With HISS, we obtain for RuO<sub>2</sub> (ruthenium oxide) (C2/m, No. 12) a cell volume per atom of 11.0 A^3/atom. Experiment gives RuO2 (P42/mnm) a volume of 10.45 Å³/atom (diffraction).